## orthorhombic Au-Cu-Sn compound AuCuSn$_{8}$ in #21, (100)-plane biaxial strain: -3.6%, cell clamped out of plane
DFT (PBE) results
density of states within about 0.2 eV of the Fermi energy: 0.404 states/eV per atom
strain energy: 29.78 meV/atom
half-trace of the in-plane stress tensor (compression negative): -5.647 GPa

## tetragonal zirconium titanium nitride (Zr$_{2}$TiN$_{3}$) in #139
SevenNet-0 (machine-learned potential) results
V/N: 11.5 Å3/atom

## orthorhombic potassium yttrium gallium antimonide (KYGa$_{2}$Sb$_{2}$) in #25, pressure: 3 GPa
DFT (PBE) results
density of states within about 0.2 eV of the Fermi energy: 0.343 states/eV per atom

## monoclinic Ag$_{3}$AsS$_{3}$ in #15
r2SCAN meta-GGA results
minimum distance from Ag to its nearest neighbors: 2.466 Å
longest Ag–neighbour distance in the first coordination sphere: 2.599 Å

## B2 AlNi, +0.8% (110) biaxial strain
DFT (PBEsol) results
V/N: 11.9 Å3/atom
observed: unstrained AlNi (Pm-3m): volume 11.96 Å³/atom (diffraction)

## hexagonal tantalum chromium nitride (Ta$_{2}$CrN$_{3}$) in #189
DFT (PBEsol) results
net magnetization: 0.25 μB/atom

## trigonal SSeZr in #156
PBE+D3(BJ) results
V/N: 23.1 Å3/atom

## TiInO3 in R3c
DFT (PBEsol) results
V/N: 11.3 Å3/atom

## trigonal Ru-Ir-Co compound RuIrCo in #156, pressure: 12 GPa
DFT (PBEsol) results
V/N: 12.3 Å3/atom

## tetragonal Cl$_{6}$K$_{2}$Sn
PET-OMat-S (machine-learned potential) results
total-energy difference E − E_Fm$\bar{3}$m: -6.44 meV/atom

## TiSi2C2Sn in P3m1, at 4 GPa
DFT (PBEsol) results
cell parameter a: 3.063 Å
lattice constant c: 10.16 Å
mass per unit volume: 4.963 g/cm3
mean nearest-neighbour (NN) spacing: 2.048 Å
minimum distance from C to its nearest neighbors: 1.862 Å
longest C–neighbour distance in the first coordination sphere: 1.890 Å

## HfZr2N3 in P-3m1, -1% biaxial strain in the (0001) plane
DFT (PBEsol) results
cell parameter a: 3.169 Å
lattice constant c: 7.944 Å
mass per unit volume: 9.686 g/cm3
mean nearest-neighbour (NN) spacing: 2.243 Å
minimum distance from N to its nearest neighbors: 2.228 Å
longest N–neighbour distance in the first coordination sphere: 2.290 Å

## ordered W$_{0.25}$Mo$_{0.75}$O$_{3}$, freestanding sheet, uniaxial strain of +2% in the sheet plane, transverse to the shortest primitive vector
r2SCAN meta-GGA results
calculated min. direct gap: 1.260 eV

## orthorhombic W-Ag compound W$_{3}$Ag in #65, pressure: 1.5 GPa
CHGNet 0.3.0 (machine-learned potential) results
V/N: 16.4 Å3/atom

## rhombohedral ordered In$_{0.5}$Al$_{1.5}$O$_{3}$ in #146, -0.75% (10$\bar{1}$0) biaxial strain
MACE-MPA-0 (machine-learned potential) results
strain energy: 1.253 meV/atom
half-trace of the in-plane stress tensor (compression negative): -2.825 GPa

## tetragonal ordered Hf$_{0.25}$Ti$_{0.75}$O$_{2}$ in #111, using the HfZr$_{3}$O$_{8}$ cell parameters
r2SCAN meta-GGA results
remark: without LO-TO splitting
highest-frequency Γ mode without LO–TO splitting: 714 cm^-1